First-principles data

compound & space group & system & method & remark & result & measured \\
\hline
stannous sulfide & Fm$\bar{3}$m & on the lattice of PbS & DFT-LDA & - & polycrystalline shear modulus in the Voigt-Reuss-Hill approximation 34.01 GPa; Hill-averaged Young's modulus 83.32 GPa; elastic stiffness coefficient c$_{11}$ 127.6 GPa; elastic stiffness coefficient c$_{12}$ 12.01 GPa; elastic stiffness coefficient c$_{44}$ 23.49 GPa & unstrained SnS (Pnma): shear modulus = 14.5 GPa (ultrasonic pulse echo), Young's modulus = 39.6 GPa (ultrasonic pulse echo) \\
columbite titanium(IV) oxide & - & -1% biaxial strain in the (001) plane & DFT (PBEsol) & - & strain-induced change in total energy 2.554 meV per atom; average in-plane normal stress (+ tensile, − compressive) -3.739 GPa & - \\
SnGeBi$_4$Te$_8$ & - & freestanding sheet, +1% uniaxial strain in its plane, at right angles to a shortest lattice vector & DFT (PBEsol) & doubtful & electron affinity 4.97 eV & - \\
LuScB$_2$S$_6$ & R$\bar{3}$ & - & HSE06 hybrid DFT & - & calculated energy band gap 2.75 eV & - \\
InAlPSb & P-4m2 & - & B3PW91 & - & calculated energy band gap 1.28 eV & - \\
rhombohedral elemental bismuth & - & - & DFT (PBEsol) & - & lattice parameter along the a axis 4.529 angstrom; lattice constant c 11.63 angstrom; crystallographic density D$_x$ 10.08 g/cm³; ⟨d$_{NN}$⟩ 3.083 angstrom & a = 4.546, c = 11.86 Å (hex), density = 9.8 g/cm³ (A7, 293 K) \\
MgY$_2$NiAg & Cmmm & - & DFT (PBEsol) & - & lattice parameter along the a axis 10.68 angstrom; b-axis lattice constant 11.14 angstrom; lattice constant c 3.609 angstrom; crystallographic density D$_x$ 5.703 g/cm³; ⟨d$_{NN}$⟩ 2.784 angstrom; shortest Ni–neighbor distance in the first coordination shell 2.561 angstrom & - \\
SnGeTe2 & R3m & - & MACE-MPA-0 (machine-learned potential) & - & formation energy from the elements -0.21 eV/atom & - \\
NiSi & Pmmn & +2.4% uniaxial strain along [010] & MACE-MPA-0 (machine-learned potential) & doubtful: it relaxed to a cell whose proportions differ from the given one's by over 8% & strain-induced change in total energy 1.864 meV per atom; σ (uniaxial, tension positive) 2.127 GPa & - \\
KBi4O6I & P6/mmm & - & r2SCAN meta-GGA & - & calculated min. direct gap 2.527 eV & - \\
cubic BaTiO3 & Pm-3m & +0.8% biaxial strain in the (110) plane & DFT (PBE) & - & strain-induced change in total energy 1.674 meV per atom; average in-plane normal stress (+ tensile, − compressive) 2.728 GPa & - \\
SnPb$_2$S$_3$ & Immm & - & DFT (PBEsol) & - & crystallographic density D$_x$ 6.958 g/cm³; ⟨d$_{NN}$⟩ 2.902 angstrom; lattice parameter along the a axis 4.135 angstrom; b-axis lattice constant 5.851 angstrom; lattice constant c 12.41 angstrom; mean distance d$_{avg}$ of the 6 nearest atoms from the Pb site 2.941 angstrom & - \\
Zr$_2$N$_2$O & I4/mmm & - & DFT (PBEsol) & - & volume 17.5 Å³ per atom & - \\
SrH$_4$O$_3$ & Pmc2$_1$ & - & PBE+D3(BJ) & - & lattice parameter along the a axis 3.675 angstrom; b-axis lattice constant 6.130 angstrom; lattice constant c 6.629 angstrom; crystallographic density D$_x$ 3.106 g/cm³; ⟨d$_{NN}$⟩ 1.196 angstrom; shortest H–neighbor distance in the first coordination shell 0.975 angstrom & - \\
PtSn$_2$ & P31m & on the lattice of PtBi2 & DFT (PBE) & - & ⟨d$_{NN}$⟩ 2.767 angstrom; mean distance d$_{avg}$ of the 3 nearest atoms from the Sn site 2.789 angstrom & - \\
In$_3$GaTe$_4$ & P3m1 & - & PET-OMat-S+D3(BJ) (machine-learned potential) & - & bulk modulus B$_0$ 25 GPa & - \\
HfZrTi$_2$N$_4$ & Cm & - & PET-MAD-S 1.6 (machine-learned potential) & without LO-TO splitting & highest phonon wavenumber at q = 0 (without LO–TO splitting) 596 cm^-1 & - \\
Ga$_3$Al$_4$PAs$_6$ & Cm & +2% biaxial strain in the (100) plane, other dimensions held & DFT (PBE) & - & ⟨d$_{NN}$⟩ 2.479 angstrom; shortest As–neighbor distance in the first coordination shell 2.488 angstrom; largest As–ligand distance in the first coordination shell 2.532 angstrom & - \\
epsilon-triiron nitride & - & - & SevenNet-0 (machine-learned potential) & - & volume 10.1 Å³ per atom & volume = 10.58 Å³/atom (diffraction) \\
In6PAs5 & P3m1 & - & DFT-LDA & - & volume 27.2 Å³ per atom & - \\
HfZrTiN$_3$ & P3m1 & +2.4% uniaxial strain along [11-20] & AM05 & - & N(E) within ~0.2 eV of E$_F$ 0.341 states/eV per atom & - \\
GeSSe & - & freestanding sheet & PW91 & - & wavenumber of the lowest-lying optical phonon at the Brillouin zone centre (negative if imaginary) 124.1 cm^-1 & - \\
ZrMo$_3$N$_4$ & P$\bar{3}$m1 & - & PET-OMat-S (machine-learned potential) & - & volume 10.6 Å³ per atom & - \\
HgZnSe$_2$ & P3m1 & - & Stillinger-Weber (force field) & - & polycrystalline shear modulus in the Voigt-Reuss-Hill approximation 22.48 GPa; Hill-averaged Young's modulus 59.83 GPa; elastic stiffness coefficient c$_{11}$ 100.4 GPa; elastic stiffness coefficient c$_{12}$ 47.18 GPa; elastic stiffness coefficient c$_{13}$ 38.57 GPa; elastic stiffness coefficient c$_{33}$ 84.34 GPa & - \\
LaHfN2 & P4/mmm & - & DFT (PBEsol) & - & N(E) within ~0.2 eV of E$_F$ 0.258 states/eV per atom; mean magnitude of the group velocity on the Fermi surface 7.667 10⁵ m/s & - \\
Co$_2$CO & P$\bar{6}$m2 & - & DFT (PBE) & - & formation energy from the elements -0.06 eV/atom & - \\
WMoO$_6$ & P4/mmm & - & WC & doubtful: it includes the strain energy of another functional's geometry & formation energy from the elements -2.02 eV/atom & - \\
VSiO$_4$ & I4$_1$md & - & AM05 & - & calculated energy band gap 0.20 eV & - \\
Ti$_3$GeO$_8$ & Cm & -3% biaxial strain in the (100) plane & revPBE & doubtful & hole eff. mass (directional harmonic avg.) 2.708 m0 & - \\
MgGeO3 & R32 & +2.4% biaxial strain in the (0001) plane & rigid-ion Morse (force field) & - & volume 10.1 Å³ per atom & unstrained MgGeO3 (C2/c): volume = 10.88 Å³/atom (293 K, diffraction) \\
NiRu & R$\bar{3}$m & - & PW91 & - & calculated energy band gap 0.00 eV & - \\
Sr3Zr2HfO9 & P4/mmm & - & DFT (PBE) & - & m$_e$* 0.51 m0 & - \\